Computed values

With WC, we obtain for intermetallic MnPtNi₂ (P4/mmm) a mean density of states in a window of roughly ±0.2 eV centred on EF of 1.100 states/eV per atom, a ⟨vF⟩ of 2.674 10⁵ m/s, a DOS spin polarization near EF of 19.59 %, a maximum site-projected spin moment of 3.164 μ_B, a magnetocrystalline anisotropy energy E_MCA (positive favors an easy axis) of 0.578 meV/atom and a MAE density (easy axis if positive) of 7.658 MJ/m³.
With r²SCAN, we obtain for CaTeO3 (P21/c) (on the lattice of SrTeO3) a me* of 1.69 m_e.
Calculations on intermetallic RuCo₄Al₅ (P4/mmm) with r²SCAN yield an E_form of -0.57 eV atom⁻¹.
Measurements on Cu2ZnSiSe4 (Pmn21) find a = 7.83, b = 6.737, c = 6.449 Å (295 K, X-ray powder diffraction, on the paper's own axes) and a density of 5.25 g/cm³ (orthorhombic wurtz-stannite, calculated from X-ray cell). With HSE06, we obtain for Cu₂ZnSiSe₄ (Pmn2₁) a cell parameter a of 7.770 Å, a unit-cell parameter b of 6.830 Å, a lattice parameter c of 6.480 Å, a crystal density of 5.181 g/cc, an average distance from each atom to its closest neighbor of 2.342 Å and a distance from zinc to the closest atom in its first coordination shell of 2.446 Å.
With HSE06, we obtain for the tantalum platinum silicide TaPtSi (Pnma) (-0.75% isotropic strain within the (001) plane) a computed bandgap of 0.00 eV.
With LDA, we obtain for PuPd3C (Pm-3m) an E_form of 0.02 eV atom⁻¹.
With SevenNet-0 (machine-learned potential), we obtain for intermetallic V₂MoPb (Ama2) (remark: without LO-TO splitting) a highest Γ-point phonon frequency of 208 1/cm.
Calculations on ZrSi₃C₂Ge₂ (Cm) (external pressure of 1.5 GPa) with SCAN yield a mean density of states in a window of roughly ±0.2 eV centred on EF of 0.125 states/eV per atom.
With PBEsol, we obtain for Sn₅Se₅S (Cm) a cell volume per atom of 26.4 A^3/atom.
Calculations on intermetallic V₆RuCo (Pm3̄) (+0.5% axial strain in the [001] direction) with r²SCAN yield a crystal density of 7.474 g/cc, an average distance from each atom to its closest neighbor of 2.394 Å, a distance from cobalt to the closest atom in its first coordination shell of 2.613 Å, a maximum first-shell Co–neighbour separation r_max of 2.626 Å and an average Poisson strain of -0.121 %.
With WC, we obtain for the ruthenium iron zinc carbide RuFe₂ZnC (P4/mmm) (+3.6% axial strain in the [001] direction) a cell volume per atom of 11.5 A^3/atom.
With BEEF-vdW, we obtain for the tantalum tin platinum sulfide TaSn₂PtS₈ (P3m1) a mean density of states in a window of roughly ±0.4 eV centred on EF of 0.181 states/eV per atom.
Calculations on CoFe7 (Fm-3m) with LDA yield a total magnetic moment per atom of 1.73 μB/atom.
With mTASK, we obtain for CdPb₄S₄Se (R3m) (+2.25% axial strain in the [112̄0] direction) a computed bandgap of 1.71 eV.
With PET-OMAD-S (machine-learned potential), we obtain for Ba4Zn3Al (Pmm2) (+0.75% shear strain between [100] and [001]) an E_strained − E_unstrained of 0.001 meV/atom and a shear stress component of 0.025 GPa.
With PBEsol, we obtain for intermetallic MnCd₂ (P4/mmm) (remark: not the ground state) an aggregate compressional wave velocity VP of 3.706 km s⁻¹, a transverse elastic wave velocity in the polycrystal of 1.990 km s⁻¹ and a θD from elastic constants of 239.4 K.
With PBEsol, we obtain for the platinum cobalt oxide PtCoO₂ (R3̄m) a mean density of states in a window of roughly ±0.2 eV centred on EF of 0.199 states/eV per atom.
With HSE06, we obtain for the barium scandium oxide Ba₃ScO (Pm3̄m) an E_form of -0.73 eV atom⁻¹.
Calculations on Ge₃Si₃N₈ (R3) (+3% axial strain in the [0001] direction) with r²SCAN (remark: doubtful) yield a directionally averaged hole effective mass (harmonic mean) of 1.329 m_e.
With HSE06, we obtain for intermetallic MnFe₄Co₂Pt (I4/mmm) (keeping the MnFe₄Co₂Ni lattice) a mean density of states in a window of roughly ±0.2 eV centred on EF of 0.305 states/eV per atom, a DOS spin polarization near EF of -30.75 % and a maximum site-projected spin moment of 3.351 μ_B.
Calculations on intermetallic MnFe₈Pt₂Pd (Amm2) (+6.75% shear, axes [001] and [010]) with EV93 (remark: not the ground state) yield a total magnetic moment per atom of 2.26 μB/atom.
Calculations on FeSi-type RuGe (+0.75% axial strain in the [001] direction) with PBEsol yield a cell volume per atom of 14.1 A^3/atom.
With r²SCAN, we obtain for the copper tin arsenide Cu₂SnAs₂ (I4̄2d) a computed bandgap of 0.00 eV.
Calculations on InAlPAs (P3m1) (-3% axial strain in the [11̄00] direction) with r2SCAN+D3(BJ) yield a computed direct gap Eg,dir of 1.235 eV.
With r²SCAN, we obtain for CsY5S8 (C2/m) (-1.2% biaxial strain in the (001) plane) a maximum first-shell Cs–neighbour separation r_max of 4.159 Å and a strain perpendicular to the (001) plane of 0.913 %.
With PET-OMAD-S (machine-learned potential), we obtain for the strontium silver antimonide SrAg₄Sb₄ (I4/m) a softest optical mode frequency at q = 0 (negative if unstable) of 37.55 1/cm.
With SevenNet-l3i5+D3(BJ) (machine-learned potential), we obtain for the strontium zirconium platinum oxide Sr₂ZrPtO₆ (I4/m) an E_form of -2.47 eV atom⁻¹.
Calculations on the cadmium mercury selenide Cd₆HgSe₇ (R3m) with PBEsol yield an E_form of -0.51 eV atom⁻¹.
With HSE06+D3(BJ), we obtain for Hf₃S₄Te₂ (P3m1) a mean density of states in a window of roughly ±0.2 eV centred on EF of 0.105 states/eV per atom.
Calculations on the potassium sodium ytterbium sulfide K₂NaYb₃S₆ (C2/m) with r²SCAN (remark: doubtful) yield an E_form of -1.87 eV atom⁻¹.
Experiment gives unstrained La4Ti3O12 (R-3) a volume of 12.33 Å³/atom (diffraction). With r²SCAN, we obtain for the lanthanum titanium oxide La₄Ti₃O₁₂ (R3̄) (-1% isotropic strain within the (112̄0) plane) a cell volume per atom of 12.2 A^3/atom.
Calculations on Ti₂CrCN₂ (Fmm2) with PET-OMat-S (machine-learned potential) yield a bulk modulus B of 239 GPa.